Task: estimate the PBEsol result for NiAg5In4 intermetallic (C2/m) (+1.2% biaxial strain in the (001) plane).
Answer: near-Fermi-level density of states (DOS, window half-width ≈ 0.2 eV) 0.445 states/eV per atom and average in-plane normal stress (+ tensile, − compressive) 1.200 GPa

Task: estimate the r2SCAN+SOC result for ZrTa2Fe3 intermetallic (P4/mmm).
Answer: near-Fermi-level density of states (DOS, window half-width ≈ 0.2 eV) 0.643 states/eV per atom, maximum site-projected spin moment 1.475 Bohr magnetons and maximum on-site orbital magnetic moment (absolute value) 0.034 Bohr magnetons

Task: estimate the HSE06 result for Ta3NbRu4 intermetallic (I4/mmm).
Answer: near-Fermi-level density of states (DOS, window half-width ≈ 0.2 eV) 0.582 states/eV per atom

Q: What does PBEsol+D3(BJ) give for Ag2Cd2InGa intermetallic (Pm) (+3.6% biaxial strain in the (001) plane)?
A: The near-Fermi-level density of states (DOS, window half-width ≈ 0.2 eV) is 0.343 states/eV per atom.

Q: What does PBEsol give for YRuPO (P4/nmm)?
A: The near-Fermi-level density of states (DOS, window half-width ≈ 0.2 eV) is 0.319 states/eV per atom.

Q: What does rSCAN give for NbRu7 intermetallic (Fm-3m) (remark: doubtful)?
A: The near-Fermi-level density of states (DOS, window half-width ≈ 0.2 eV) is 0.927 states/eV per atom.

Q: What does r²SCAN give for ZnHf4In5 intermetallic (P4/mmm)?
A: The near-Fermi-level density of states (DOS, window half-width ≈ 0.2 eV) is 0.479 states/eV per atom.

Task: estimate the vdW-DF3-opt2 result for rock-salt indium(III) nitride (Fm-3m) (at 1 GPa).
Answer: near-Fermi-level density of states (DOS, window half-width ≈ 0.2 eV) 0.069 states/eV per atom, GH 101.1 GPa, aggregate Young's modulus Y (VRH) 252.9 GPa, c11 274.7 GPa, c12 116.3 GPa and c44 119.0 GPa

Q: What does SOGGA11 give for Cu4ReTe3Se (Cm)?
A: The near-Fermi-level density of states (DOS, window half-width ≈ 0.2 eV) is 0.821 states/eV per atom.

Task: estimate the WC result for gold copper antimonide (Au2CuSb) (P4/mmm).
Answer: near-Fermi-level density of states (DOS, window half-width ≈ 0.2 eV) 0.275 states/eV per atom and Fermi-surface average of vF 8.917 10⁵ m/s

Q: What does r²SCAN give for Sc2Ir2Al (Immm)?
A: The near-Fermi-level density of states (DOS, window half-width ≈ 0.2 eV) is 0.454 states/eV per atom, the GH is 49.72 GPa, the aggregate Young's modulus Y (VRH) is 134.7 GPa, the ν_VRH is 0.354, the longitudinal sound velocity vl (polycrystalline) is 4.838 km/s and the speed of sound (shear waves, polycrystal) is 2.298 km/s.

Task: estimate the PBEsol result for zirconium niobium titanium germanide (Zr3NbTi2Ge4) (Amm2) (+1.6% biaxial strain in the (100) plane).
Answer: near-Fermi-level density of states (DOS, window half-width ≈ 0.2 eV) 0.807 states/eV per atom, elastic strain energy 6.218 meV atom⁻¹ and average in-plane normal stress (+ tensile, − compressive) 3.563 GPa

Task: estimate the r²SCAN result for indium aluminum phosphide (In3AlP4) (R-3m) (-3% uniaxial strain along [0001]).
Answer: near-Fermi-level density of states (DOS, window half-width ≈ 0.2 eV) 0.430 states/eV per atom, elastic strain energy 5.236 meV atom⁻¹ and tension-positive uniaxial stress -2.660 GPa

Task: estimate the r²SCAN result for CrMo2SiN2 (P4mm).
Answer: near-Fermi-level density of states (DOS, window half-width ≈ 0.2 eV) 0.461 states/eV per atom

Task: estimate the LDA result for CrMoRu6 intermetallic (P-6m2).
Answer: near-Fermi-level density of states (DOS, window half-width ≈ 0.2 eV) 1.019 states/eV per atom

Measurements on Mn3Sn (P63/mmc) find an ordered moment of 3 μB (hexagonal, AB-stacked breathing kagome, for Mn, neutron diffraction).
Task: estimate the LDA result for hexagonal Mn3Sn (P6_3/mmc).
Answer: near-Fermi-level density of states (DOS, window half-width ≈ 0.2 eV) 0.977 states/eV per atom, spin polarization near the Fermi level -36.51 % and maximum site-projected spin moment 3.040 Bohr magnetons